Calculated properties

According to hybrid DFT (HSE06), r-BS in R3̄m, No. 166 has a computed E_gap of 2.9 eV. In the lab, it shows an optical gap of 3.1 eV (rhombohedral (r-BS), powder, absorption onset at 400 nm, p-type, UV-vis absorption).

According to the study of doping limits (r2SCAN, against HSE06's band edges), Sc₅La₃O₁₂ in Ia3̄d, No. 230 has a Fermi-level limit for hole doping, measured upward from the top of the valence band of 0.92 eV.

According to r2SCAN+rVV10, Sc₂Te₃ in Fddd, No. 70 has an atomic volume of 30 Å³ per atom. As measured, it has a volume of 29.41 Å³/atom (298 K, diffraction).

According to r2SCAN+rVV10, the (061) surface of TlO(OH) in Cmc21 has an E_surf of 0.7 J m-2.

At the hybrid DFT (HSE06) level, OsAsP in Pmn2₁, No. 31 shows a computed E_gap of 1.1 eV.

At the DFT (r2SCAN) level, CsTa14Si14N35 in P3 shows a G of 41 GPa and an elastic modulus of 104 GPa.

At the r2SCAN+D4 level, GaSiTe in R3̄m, No. 166 shows a formation energy per atom of -0.3 eV per atom.

According to r2SCAN+rVV10, SnThBaO in P4/nmm, No. 129 has a bulk modulus B0 of 56 GPa.

At the rev-vdW-DF2 level, PtBr₂F₂ in Cmmm, No. 65 shows a theoretical density of 6.80 g/cm3 and a decomposition energy ΔEd (compound minus competing phases) of -41 meV/atom.

According to DFT (r2SCAN), Sr₂Ba₄C₉ in C2/m, No. 12 has a formation energy per atom of -0.1 eV per atom.

At the DFT (r2SCAN) level, Ta₇Zr₉N₂₄ in R3̄, No. 148 shows a bulk modulus B0 of 250 GPa.

According to DFT (r2SCAN), ZnCd₂Mg₂Li₅Te₅Br₅ in Pmm2, No. 25 has a formation energy per atom of -1.2 eV per atom.

According to DFT (r2SCAN), Ga₃Ni₂ in P3̄m1, No. 164 has a formation energy per atom of -0.4 eV per atom.

At the r2SCAN+rVV10 level, Mo₂W₈V₂O₃₅ in P1̄, No. 2 shows a formation energy per atom of -2.3 eV per atom.

At the r2SCAN+U level, W₃Fe₂O₁₂ in R3̄, No. 148 shows a net magnetization of 0.0 μB/atom.

At the DFT (r2SCAN) level, AlPtCoMn in P4/nmm, No. 129 shows a maximum on-site magnetic moment of 3.51 μ_B, a saturation magnetic polarisation Js of 1.12 T, an unsigned degree of spin polarisation at EF of 80 % and an energy by which FM order is favored over the best competing order of 61.7 meV per magnetic atom.

At the DFT (r2SCAN) level, TaRuO₄ in C2/m, No. 12 (remark: the magnetic order is undecided) shows a net magnetization of 0.0 μB/atom.

According to DFT (r2SCAN), Be₄₉C₁₇N₁₀ in R3m, No. 160 has a net magnetization of 0.0 μB/atom.

At the band alignment (HSE06, as a correction to r2SCAN+rVV10) level, the (010) surface plane of GeSi₁₉C₂₀ in Pm, No. 6 (against: TiO2) shows a HSE06 electron barrier height Φe from rutile-phase TiO₂ of 1.83 eV, a hole barrier height from rutile TiO₂ (HSE06) of -2.15 eV and a HSE06 minimum band offset relative to rutile TiO₂ of -2.15 eV.

At the r2SCAN+rVV10 level, RuBaGeO in P4/nmm, No. 129 shows a formation energy per atom of -1.5 eV per atom.

According to band alignment (HSE06, as a correction to r2SCAN), the (112̄0) surface plane of SnMgO₃ in R3c, No. 161 (against: InP) has an E_CBM − E_CBM(InP) at the HSE06 level of -0.69 eV, a valence-band discontinuity ΔEv seen by holes from InP (HSE06 hybrid functional) of 3.48 eV and a minimum band offset relative to InP (HSE06) of -0.69 eV.

According to r2SCAN+rVV10, Ga₅ZnNiCo in Pmn2₁, No. 31 has an atomic volume of 15 Å³ per atom.

According to DFT (r2SCAN), the (110) surface of Al2SiO5 in Pnnm has an E_vac − E_VBM of 7.8 eV.

According to DFT (r2SCAN), Re₃B₄ in Cmcm, No. 63 has an atomic volume of 10 Å³ per atom.

According to DFT (r2SCAN), HfZr3C4 in P-6m2 has a net magnetization of 0.0 μB/atom.

According to DFT (r2SCAN), the (111) surface of K2Sn2W3O12 in I213 (remark: may be polar) has an E_surf of 0.4 J m-2.

According to r2SCAN+rVV10, HfGeTe₄ in Cmc2₁, No. 36 has a G of 21 GPa and an elastic modulus of 50 GPa.

At the r2SCAN+rVV10 level, the (111) surface of Ta3Ir4Al2Sb3 in Fmm2 (remark: may be polar) shows an E_surf of 2.2 J m-2.

At the derived from a search for surface states (r2SCAN+rVV10) level, ZnMgTe₂ in I4̄2d, No. 122 (remark: may differ on a face or cut of like energy) shows a semilocal Eg(surface)/Eg(bulk) of 100 %.

According to DFT (r2SCAN), Pt₂Ir₆B₈I in C2/m, No. 12 has a formation energy per atom of -0.2 eV per atom.

At the DFT (r2SCAN) level, BeCo2O4 in Fd-3m shows a G of 145 GPa and an elastic modulus of 364 GPa.

According to DFT (r2SCAN), the (110) surface of CoGe2 in I4/mcm has a work function φ of 4.8 eV.